Simulation summary

| formula | space group | case | functional | remark | result | experimental value |
|---|---|---|---|---|---|---|
| SnReSe4 | #164 | P = 1.5 GPa | rev-vdW-DF2 | - | D(E) averaged from about 0.2 eV below to about 0.2 eV above EF 0.460 states/eV per atom; spin polarisation of the electronic states near the Fermi level 52.12 %; largest local magnetic moment (spin contribution) 0.865 μB | - |
| ordered Ga0.5Al0.5P0.5Sb0.5 | #6 | - | DFT (PBEsol) | - | average volume per atom 24.3 Å^3/atom | - |
| Ti3Nb2N5 | R-3m | -2.4% biaxial strain in the (10-10) plane | PW91 | - | D(E) averaged from about 0.2 eV below to about 0.2 eV above EF 0.399 states/eV per atom | - |
| HfTi2VO8 | #8 | under biaxial strain of +1.5% in the (001) plane | SevenNet-0+D3(BJ) (machine-learned potential) | - | E_strain 4.715 meV per atom; mean in-plane normal stress in the tension-positive convention 3.923 GPa | - |
| rhombohedral Bi2Se3 | - | - | PBE+D3 | - | average volume per atom 29.0 Å^3/atom | volume = 28.38 Å³/atom (diffraction) |
| cubic perovskite BaTiO3 | - | under biaxial strain of -0.75% in the (110) plane | rigid-ion Morse (force field) | - | average volume per atom 12.7 Å^3/atom | unstrained BaTiO3 (Pm-3m): volume = 12.86 Å³/atom (diffraction) |
| K2NF | #187 | P = 5 GPa | PET-OMat-S (machine-learned potential) | - | average volume per atom 18.3 Å^3/atom | - |
| Pb2RuSnO6 | #123 | - | r2SCAN meta-GGA | doubtful: it includes the strain energy of another functional's geometry | ΔEf -1.30 eV per atom | - |
| AgCrO2 | #12 | - | DFT (PBEsol) | - | avg. NN distance at the Ag site (2 neighbors) 2.097 Å | - |
| Ga4SbP3As2 | Cm | -1% biaxial strain in the (001) plane | GFN1-xTB (tight binding) | - | average volume per atom 23.6 Å^3/atom | - |
| SiPdGe | #129 | - | MACE-MPA-0 (machine-learned potential) | without LO-TO splitting | ω_max(Γ) 359 1/cm | - |
| Si3Ge8C | #6 | - | GFN1-xTB (tight binding) | without LO-TO splitting | ω_max(Γ) 467 1/cm | - |
| InTe-II | - | - | r2SCAN meta-GGA | - | D(E) averaged from about 0.2 eV below to about 0.2 eV above EF 0.473 states/eV per atom; average Fermi velocity 9.558 10⁵ m/s | - |
| HfSiO4 | #119 | - | PBE0@PBE | - | calculated Eg (direct) 6.604 eV | - |
| LiPt4Au2Cd | #47 | - | PET-MAD-S 1.6 (machine-learned potential) | - | Hill-averaged shear modulus GH 42.54 GPa; polycrystalline Young's modulus (Hill) 116.6 GPa | - |
| KPtCoF5 | #74 | - | r2SCAN meta-GGA | - | net magnetization 0.00 μB/atom | - |
| FeCoPtNi | #47 | -0.8% uniaxial deformation along [001] | DFT (PBEsol) | - | D(E) averaged from about 0.2 eV below to about 0.2 eV above EF 0.731 states/eV per atom; spin polarisation of the electronic states near the Fermi level -47.60 %; largest local magnetic moment (spin contribution) 2.882 μB; E_strain 0.668 meV per atom | - |
| ordered Hf0.5Ti0.5S2 | #11 | - | r2SCAN meta-GGA | doubtful | directional harmonic mean hole mass ⟨1/mh*⟩⁻¹ 0.659 m_e | - |
| magnesite (MgCO3) | #167 | under biaxial strain of +1.5% in the (11-20) plane | DFT (PBE) | - | length of lattice vector a 4.729 Å; c-axis length 15.40 Å; crystallographic density Dx 2.848 g/cm3; mean NN distance 1.464 Å; shortest bond length from Mg to its first coordination sphere 2.126 Å; largest Mg–ligand distance in the first coordination shell 2.166 Å | unstrained MgCO3 (magnesite, R-3c): a = 4.633, c = 15.016 Å, density = 3.04 g/cm³ (synthetic) |
| NiRu | P4/mmm | on the lattice of NiFe | CHGNet 0.3.0 (machine-learned potential) | - | lowest zone-centre optic mode frequency (negative when imaginary) 165.6 1/cm | - |
| Ta2N | P-3m1 | - | DFT (PBE) | - | average volume per atom 13.6 Å^3/atom | - |
| TiSi5C6 | P3m1 | - | HSE06 hybrid DFT | - | calculated Eg (direct) 2.244 eV | - |
| In3BN4 | #6 | - | PET-OMat-S (machine-learned potential) | - | average volume per atom 13.3 Å^3/atom | - |
| Pt2NCl | #115 | - | DFT (PBEsol) | - | bulk modulus 149 GPa | - |
| rock-salt InN | #225 | - | DFT (PBE) | - | bulk modulus 154 GPa | bulk modulus = 170 GPa |
| ordered Sn0.4Si0.6C | #156 | - | HSE06 hybrid DFT | - | calculated band gap 1.84 eV | - |
| TaMoN2 | P-6m2 | - | MACE-MPA-0 (machine-learned potential) | - | ΔEf -0.70 eV per atom | - |
| Sn2OH2 | #12 | - | DFT-LDA | - | ΔEf -0.44 eV per atom | - |
| ordered Sn0.5Si0.5C | #156 | - | PET-MAD-S 1.6+D3(BJ) (machine-learned potential) | - | ΔEf 0.36 eV per atom | - |
| SnSi5Ge6 | #8 | -2.4% uniaxial deformation along [100] | HSE06@PBE | - | calculated band gap 0.59 eV | - |
| CoNi4Cu5 | #187 | P = 5 GPa | DFT (PBEsol) | - | average volume per atom 10.6 Å^3/atom | - |
| cuprite (Cu2O) | - | -3% uniaxial deformation along [111] | GW (G0W0 from PBE) | doubtful: the result may have an error that comes from the set-up or the analysis | calculated band gap 1.04 eV | unstrained Cu2O (cuprite, Pn-3m): band gap = 2.2 eV |